* monoclinic chlorate of potash in P2_1/m, No. 11: DFT-HSE06 unit cell dimension a 4.691 Å, cell parameter along the b axis 5.671 Å, unit-cell parameter c 7.255 Å, crystallographic angle β 109.69 deg; vs measured: a = 4.657, b = 5.591, c = 7.099 Å (single crystal, single-crystal X-ray diffraction, on the paper's own axes)
* Na2O2 in P-62m: revTPSS unit cell dimension a 6.234 Å, unit-cell parameter c 4.485 Å; vs measured: a = 6.22, c = 4.47 Å (hexagonal)
* Cd2EuP2 in P-3m1, No. 164: r2SCAN+rVV10 unit cell dimension a 4.315 Å, unit-cell parameter c 7.056 Å; vs measured: a = 4.324, c = 7.179 Å (powder X-ray diffraction)
* cubic perovskite barium iridate: DFT (LDA) unit cell dimension a 3.961 Å; vs measured: a = 4.101 Å (diffraction)
* Ag2Y in I4/mmm, No. 139: DFT-HSE06 unit cell dimension a 3.735 Å, unit-cell parameter c 9.264 Å; vs measured: a = 3.701, c = 9.201 Å (MoSi2 type)
* B20 manganese monosilicide in P2_13, No. 198: r2SCAN+D3 unit cell dimension a 4.534 Å; vs measured: a = 4.548 Å (B20 (FeSi type))
* Pb3Sc5 in P6_3/mcm, No. 193: B3LYP unit cell dimension a 8.560 Å, unit-cell parameter c 6.269 Å; vs measured: a = 8.467, c = 6.158 Å (diffraction)
* tetragonal BaO2 in I4/mmm: RPBE unit cell dimension a 3.877 Å, unit-cell parameter c 7.133 Å; vs measured: a = 3.816, c = 6.851 Å (C11, tetragonal)
* cadmium oxide in Fm-3m, No. 225: r2SCAN0 unit cell dimension a 4.674 Å; vs measured: a = 4.698 Å (cubic)
* gamma′-trinickel aluminide in Pm-3m, No. 221: B3LYP unit cell dimension a 3.575 Å; vs measured: a = 3.568 Å (L12)
* chalcostibite copper antimony disulfide: DFT-r2SCAN unit cell dimension a 6.083 Å, cell parameter along the b axis 3.791 Å, unit-cell parameter c 14.562 Å; vs measured: a = 6.018, b = 3.796, c = 14.495 Å (diffraction, on the paper's own axes)
* α-tungsten hexachloride: DFT-HSE06 unit cell dimension a 6.830 Å, unit-cell parameter c 18.209 Å; vs measured: a = 6.09, c = 16.68 Å (α)
* CdCs2Ge3S8 in P2_12_12_1, No. 19: LAK unit cell dimension a 7.562 Å, cell parameter along the b axis 12.781 Å, unit-cell parameter c 17.377 Å; vs measured: a = 7.419, b = 12.51, c = 17.084 Å (293 K, diffraction, on the paper's own axes)
* GeLi2PbS4 in I-42m, No. 121: HSEsol unit cell dimension a 6.481 Å, unit-cell parameter c 7.670 Å; vs measured: a = 6.522, c = 7.76 Å
* IrNb3 in Pm-3n, No. 223: DFT-r2SCAN unit cell dimension a 5.149 Å; vs measured: a = 5.139 Å (A15)
* PbRh in P6/mmm, No. 191: revPBE+D3 unit cell dimension a 5.668 Å, unit-cell parameter c 4.442 Å; vs measured: a = 5.678, c = 4.428 Å (CoSn type, X-ray diffraction)
* EuIr2Si2 in I4/mmm, No. 139: revPBE unit cell dimension a 4.133 Å, unit-cell parameter c 10.251 Å; vs measured: a = 4.074, c = 10.108 Å (diffraction)
* erbium chloride in C2/m, No. 12: PBE+D3 unit cell dimension a 6.776 Å, cell parameter along the b axis 11.691 Å, unit-cell parameter c 6.378 Å, crystallographic angle β 110.62 deg
* BaCrO4 in Pnma: MS2 unit cell dimension a 9.099 Å, cell parameter along the b axis 5.528 Å, unit-cell parameter c 7.337 Å; vs measured: a = 9.103, b = 5.526, c = 7.337 Å (diffraction, on the paper's own axes)
* ferroelectric tin thiohypodiphosphate: rVV10 unit cell dimension a 6.674 Å, cell parameter along the b axis 7.523 Å, unit-cell parameter c 11.379 Å, crystallographic angle β 124.15 deg; vs measured: a = 9.378, b = 7.488, c = 6.513 Å (ferroelectric monoclinic Pn, Pn setting, x-ray diffraction, on the paper's own axes)
* calcite-type iron borate: vdW-DF2 unit cell dimension a 4.723 Å, unit-cell parameter c 14.872 Å; vs measured: a = 4.626, c = 14.496 Å (calcite structure)
* L12-ordered IrMn3: rVV10 unit cell dimension a 3.699 Å; vs measured: a = 3.77 Å
* hcp Sc in P63/mmc: rev-vdW-DF2 unit cell dimension a 3.290 Å, unit-cell parameter c 5.097 Å; vs measured: a = 3.308, c = 5.265 Å (hexagonal)
* layered cesium antimony iodide: HSE06+D3 unit cell dimension a 8.284 Å, unit-cell parameter c 10.233 Å; vs measured: a = 8.407, c = 10.399 Å (layered polymorph, 300 K, powder XRD)
* Ba2YGaTe5 in Cmc21: LAK unit cell dimension a 4.552 Å, cell parameter along the b axis 20.892 Å, unit-cell parameter c 14.490 Å; vs measured: a = 4.441, b = 20.035, c = 14.053 Å (153 K, diffraction, on the paper's own axes)
* CuRbSe3Zr in Cmcm, No. 63: DFT-r2SCAN unit cell dimension a 3.915 Å, cell parameter along the b axis 15.358 Å, unit-cell parameter c 10.233 Å; vs measured: a = 3.895 Å (single crystal, 293 K, single-crystal X-ray diffraction, on the paper's own axes)
* orthorhombic bismuth tungstate in Pca2_1, No. 29: HSE06+D3 unit cell dimension a 5.401 Å, cell parameter along the b axis 16.346 Å, unit-cell parameter c 5.406 Å; vs measured: a = 5.42 Å (russellite, on the paper's own axes)
* BiErPd in F-43m, No. 216: PBE+D3 unit cell dimension a 6.603 Å; vs measured: a = 6.595 Å (300 K, powder X-ray diffraction)
* wurtzite-derived zinc silicon nitride: HSE06+D3 unit cell dimension a 5.197 Å, cell parameter along the b axis 6.215 Å, unit-cell parameter c 4.982 Å; vs measured: a = 5.246, b = 6.28, c = 5.022 Å (powder XRD, on the paper's own axes)
* rutile manganese(II) fluoride in P4_2/mnm, No. 136: AM05 unit cell dimension a 4.891 Å, unit-cell parameter c 3.281 Å; vs measured: a = 4.88 Å (rutile, X-ray diffraction)
* magnesite (magnesium carbonate) in R-3c, No. 167: RPBE unit cell dimension a 4.735 Å, unit-cell parameter c 15.573 Å; vs measured: a = 4.634, c = 15.019 Å
* Au2Nb in P6/mmm, No. 191: r2SCANh unit cell dimension a 4.656 Å, unit-cell parameter c 2.726 Å; vs measured: a = 4.63, c = 2.73 Å (diffraction)